First-principles data

Hg4Se3S (space group P3221, trigonal) by G0W0 with spin-orbit coupling -> calculated electronic band gap 1.72 eV
Sr3ZnNb2O9 (space group P-3m1) by DD-RSH-CAM with spin-orbit coupling -> calculated electronic band gap 5.47 eV
cubic GeTe (space group Fm-3m) by vdW-DF3-opt2 -> net magnetization 0.00 Bohr magnetons per atom
zinc tungsten oxide ZnWO4 (space group P2/c, monoclinic) by HSEsol -> average volume per atom 10.7 Å³/atom; vs measured: volume 11.03 Å³/atom (diffraction)